Simulation summary

SrAuBi (P$\bar{6}$m2, No. 187) by DFT-r2SCAN → calculated bandgap 0.00 eV
CoSbAs (P2$_1$/c, No. 14) by DFT-HSE06 → calculated bandgap 0.10 eV
Rb$_3$CrS$_4$ (Ccc2, No. 37) by DFT-r2SCAN → calculated bandgap 0.22 eV
LiSr$_2$NiO$_6$ (Fm$\bar{3}$m, No. 225) by DFT-r2SCAN → calculated bandgap 0.00 eV
Li$_2$CeAs$_2$ (P$\bar{3}$m1, No. 164) by DFT-HSE06 → calculated bandgap 1.22 eV
BaPd$_2$Sb$_2$ (P4/mmm, No. 123) by r²SCAN+rVV10 → calculated bandgap 0.00 eV
graftonite Fe$_3$(PO$_4$)$_2$ (P2$_1$/c, No. 14) by r²SCAN+U → calculated bandgap 3.02 eV
KNaPdC$_2$ (P2$_1$/m, No. 11) by DFT-r2SCAN → calculated bandgap 1.32 eV
KTiCrH7 (Cmme) by DFT-PBE → calculated bandgap 0.19 eV
PtI$_2$ (R$\bar{3}$, No. 148) by an optimally tuned hybrid with spin-orbit coupling → calculated bandgap 2.13 eV
Hg4SeF2 (Fmm2) by DFT-HSE06 → calculated bandgap 1.69 eV
SrHgSiTe$_4$ (C2, No. 5) by DFT-r2SCAN → calculated bandgap 0.56 eV
Cs3Y2PdSb3 (Pmmn) by DFT-HSE06 → calculated bandgap 1.27 eV
Sm2SF4 (R-3m) by DFT-PBE (remark: 4f levels left out) → calculated bandgap 3.76 eV
CaBi$_2$SeS$_3$ (R3m, No. 160) by HSE06+D3 → calculated bandgap 1.50 eV
La$_4$O$_4$Se$_3$ (Amm2, No. 38) by G0W0 with spin-orbit coupling → calculated bandgap 2.54 eV [measured: band gap 1.89 eV (diffuse reflectance)]
cubic double perovskite Cs$_2$AgInBr$_6$ by DFT-HSE06 → calculated bandgap 1.34 eV [measured: optical gap 2.36 eV (powder, diffuse reflectance)]
ZnFe$_4$N$_5$ (I$\bar{4}$, No. 82) by DFT-r2SCAN → calculated bandgap 0.00 eV
NaGe$_2$N$_3$ (Cm, No. 8) by DD-r²SCANH with spin-orbit coupling → calculated bandgap 3.86 eV
Tl2TiBr6 (I4/m) by DFT-HSE06 → calculated bandgap 2.40 eV
Zn$_3$In$_2$S$_6$ (P3m1, No. 156) by r²SCAN+rVV10 → calculated bandgap 0.35 eV [measured: band gap 2.8 eV (optical absorption)]
NiCrO(PO$_4$) (C2/c, No. 15) by r²SCAN+U → calculated bandgap 2.52 eV
MnNi$_3$H (Pm$\bar{3}$m, No. 221) by DFT-r2SCAN → calculated bandgap 0.00 eV
NiFe$_3$S$_6$ (Cm, No. 8) by DFT-r2SCAN → calculated bandgap 0.00 eV
Lu(OH)$_2$Cl (P2$_1$/m, No. 11) by DFT-HSE06 → calculated bandgap 6.39 eV
CdTl2SnPo4 (I-42m) by DFT-HSE06 → calculated bandgap 0.30 eV
SrGa2P2 (R-3m) by DFT-HSE06 → calculated bandgap 0.56 eV
NiTa$_3$S$_6$ (P6$_3$/mcm, No. 193) by r²SCANh → calculated bandgap 0.00 eV [measured: NiTa3S6 (P6322): band gap 0 eV (metallic, no gap)]
LiAgF$_6$ (Fm$\bar{3}$m, No. 225) by DFT-PBE → calculated bandgap 1.10 eV
SiP2O7 (P63/m) by DD-r²SCANH → calculated bandgap 10.87 eV
AgO (P21/c) by DFT-r2SCAN → calculated bandgap 0.16 eV [measured: band gap 1.1 eV (upper end of a quoted experimental range)]
Si$_4$H$_{11}$Cl$_3$ (P1, No. 1) by r²SCAN+D4 → calculated bandgap 3.17 eV